Calculated properties

Within HSE06, CdZrCu4 [F-43m] is found to have a Poisson's ratio from the Hill-averaged bulk and shear moduli of 0.287, a polycrystalline longitudinal sound velocity of 4.893 km/s, a polycrystalline transverse sound velocity of 2.676 km/s and an elastic Debye temperature θ_D of 363.3 K.
Within vdW-DF3-opt1, LaInF6 [Fm-3m] is found to have a Poisson's ratio from the Hill-averaged bulk and shear moduli of 0.347.
Within PBEsol, RhAuCuZn [Pmmm] is found to have a Poisson's ratio from the Hill-averaged bulk and shear moduli of 0.361, a polycrystalline longitudinal sound velocity of 4.473 km/s, a polycrystalline transverse sound velocity of 2.086 km/s and an elastic Debye temperature θ_D of 292.1 K.
Within LDA, Ca3InO [Pm-3m] is found to have a Poisson's ratio from the Hill-averaged bulk and shear moduli of 0.336.
Y3SiC [Pm-3m] was studied in HSE06, where its Poisson's ratio from the Hill-averaged bulk and shear moduli equals 0.187, its polycrystalline longitudinal sound velocity equals 6.337 km/s, its polycrystalline transverse sound velocity equals 3.932 km/s and its elastic Debye temperature θ_D equals 461.0 K.
Nb2CrRu [Fm-3m] was studied in r²SCAN, where its Poisson's ratio from the Hill-averaged bulk and shear moduli equals 0.321, its polycrystalline longitudinal sound velocity equals 6.331 km/s, its polycrystalline transverse sound velocity equals 3.248 km/s and its elastic Debye temperature θ_D equals 436.8 K.
A15 Nb3Sb was studied in r²SCAN, where its Poisson's ratio from the Hill-averaged bulk and shear moduli equals 0.290, its polycrystalline longitudinal sound velocity equals 5.760 km/s, its polycrystalline transverse sound velocity equals 3.132 km/s and its elastic Debye temperature θ_D equals 394.2 K. In the lab, it shows a Debye temperature of 345 K (by calorimetry).
Within PBEsol, Sc6Al2CO [Fm-3m] is found to have a Poisson's ratio from the Hill-averaged bulk and shear moduli of 0.190, a polycrystalline longitudinal sound velocity of 8.008 km/s, a polycrystalline transverse sound velocity of 4.953 km/s and an elastic Debye temperature θ_D of 632.0 K.
Within PBEsol, ScIrRh6 [Fm-3m] is found to have a Poisson's ratio from the Hill-averaged bulk and shear moduli of 0.255, a polycrystalline longitudinal sound velocity of 6.129 km/s, a polycrystalline transverse sound velocity of 3.516 km/s and an elastic Debye temperature θ_D of 483.1 K.
Within PET-OMAD-S (machine-learned potential), half-Heusler MgCuSb is found to have a Poisson's ratio from the Hill-averaged bulk and shear moduli of 0.272, a polycrystalline longitudinal sound velocity of 4.438 km/s, a polycrystalline transverse sound velocity of 2.484 km/s and an elastic Debye temperature θ_D of 305.9 K.
Within PBEsol, TaW2Mo [Pm] is found to have a Poisson's ratio from the Hill-averaged bulk and shear moduli of 0.306, a polycrystalline longitudinal sound velocity of 5.201 km/s, a polycrystalline transverse sound velocity of 2.751 km/s and an elastic Debye temperature θ_D of 363.3 K.
Within PBEsol, K2SBr6 [Fm-3m] is found to have a Poisson's ratio from the Hill-averaged bulk and shear moduli of 0.291, a polycrystalline longitudinal sound velocity of 2.655 km/s, a polycrystalline transverse sound velocity of 1.442 km/s and an elastic Debye temperature θ_D of 155.4 K.
Zr4Cu3PdAl4 [P2/m] was studied in PBEsol, where its Poisson's ratio from the Hill-averaged bulk and shear moduli equals 0.269, its polycrystalline longitudinal sound velocity equals 5.915 km/s, its polycrystalline transverse sound velocity equals 3.324 km/s and its elastic Debye temperature θ_D equals 436.1 K.
Within LDA, FeSi [Pm-3m] is found to have a Poisson's ratio from the Hill-averaged bulk and shear moduli of 0.294, a polycrystalline longitudinal sound velocity of 7.994 km/s, a polycrystalline transverse sound velocity of 4.316 km/s and an elastic Debye temperature θ_D of 667.1 K. Measurements on FeSi (epsilon, P213) find a Debye temperature of 494 K (from Mössbauer f-factor, 300-850 K, Mössbauer spectroscopy).
Within PBEsol, Sr2FeH6 [Fm-3m] is found to have a Poisson's ratio from the Hill-averaged bulk and shear moduli of 0.235, a polycrystalline longitudinal sound velocity of 5.052 km/s, a polycrystalline transverse sound velocity of 2.974 km/s and an elastic Debye temperature θ_D of 441.1 K.
Within PBEsol, AlVO4 [F-43m] is found to have a Poisson's ratio from the Hill-averaged bulk and shear moduli of 0.393, a polycrystalline longitudinal sound velocity of 8.289 km/s, a polycrystalline transverse sound velocity of 3.483 km/s and an elastic Debye temperature θ_D of 423.7 K.